monoclinic LaBiOS2; r2SCAN+rVV10; static dielectric constant: 70.5
LiCaLaN2 (P3m1, no. 156); r2SCAN+rVV10; static dielectric constant: 32.3
SmBi(AsO4)2 (I-4); r2SCAN; static dielectric constant: 21.3
double perovskite Sr2CdWO6 (P21/c, no. 14); r2SCAN; static dielectric constant: 22.1
K2Pd(CN)4 (I41/amd); HSE06; static dielectric constant: 5.7
CrVO4-type GaPO4 (Cmcm); r2SCAN; static dielectric constant: 9.9 [expt.: GaPO4 (P3121): static permittivity 6.6 (single crystal, along c, 293 K, dielectric measurement at 50 kHz)]
Na2SiO3 (Cmc21, no. 36); r2SCAN; static dielectric constant: 5.2
PaO(IO4) (Pna21, no. 33); PBEsol; static dielectric constant: 40.0
RbHfF5 (Cmce, no. 64); r2SCAN; static dielectric constant: 8.2
Zr(SCN)2S (P-1, no. 2); r2SCAN+rVV10; static dielectric constant: 14.9
Te3SeO8 (P21, no. 4); r2SCAN+rVV10; static dielectric constant: 21.8
Rb2PdI6 (I4/mmm, no. 139); r2SCAN+rVV10; static dielectric constant: 29.7
3R-AgScO2; r2SCAN; static dielectric constant: 12.3
Cs2Mg2W3O12 (P213, no. 198); r2SCAN; static dielectric constant: 6.7
Li2TiTeO6 (Pnn2, no. 34); HSE06; static dielectric constant: 22.2
NaLiUO4 (Pnma, no. 62); r2SCAN; static dielectric constant: 11.9
Mg2TaN3 (Cmc21, no. 36); r2SCAN; static dielectric constant: 9.3
HgNb2O6 (C2/m, no. 12); r2SCAN+D4; static dielectric constant: 16.7
RbCdScSe3 (Cmcm); PBEsol; static dielectric constant: 21.4
CsLu(CO3)2 (P-4m2); HSE06; static dielectric constant: 7.1
NaAuTe (Pnma, no. 62); r2SCAN+rVV10; static dielectric constant: 12.0
CsLaW2O8 (P4/nnc, no. 126); r2SCAN; static dielectric constant: 9.1
AsPS3 (C2, no. 5); r2SCAN+D4; static dielectric constant: 8.0
Ca(SCN)2 (C2/m, no. 12); r2SCAN; static dielectric constant: 15.1